Simulation summary

CeOS (space group P3m1), sheet, 1 layer by MACE-MPA-0+D3(BJ) (machine-learned potential) -> heat of formation -2.6 eV per atom
lead (space group Fm$\bar{3}$m, No. 225) by PBE -> cell volume per atom 32 Å³ per atom [lab value: volume = 30.33 Å³/atom (diffraction)]
Ga3Al2AsSb4 (space group Cm) by r²SCAN+rVV10 (remark: doubtful: it includes the strain energy of another functional's geometry) -> heat of formation -0.3 eV per atom
LaRhIn$_5$ intermetallic (space group P4/mmm, No. 123), $\mathrm{Pb_{In}}$ (12-fold site), sublattice concentration 1/20 by r2SCAN -> density of states N(E) averaged over approximately E$_F$ ± 0.4 eV 0.401 states/eV per atom
YLiNCl (space group R3m, No. 160), (11$\bar{2}$0) facet, t$_{film}$ = 3.5 Å by PBEsol -> valence band maximum below the vacuum level 3.7 eV
ordered In$_{0.5}$Al$_{0.5}$N (space group P3m1, No. 156) by r2SCAN -> cell volume per atom 13 Å³ per atom
ordered CoGe$_{0.5}$Si$_{0.5}$ (space group P2$_1$, No. 4), (100) facet, t$_{film}$ = 13.6 Å by CHGNet 0.3.0 (machine-learned potential) -> γ$_{surf}$ 0.7 J/m2
yttrium oxide (space group Pbcn, No. 60), (010) facet, t$_{film}$ = 8.7 Å by PBE -> valence band maximum below the vacuum level 5.3 eV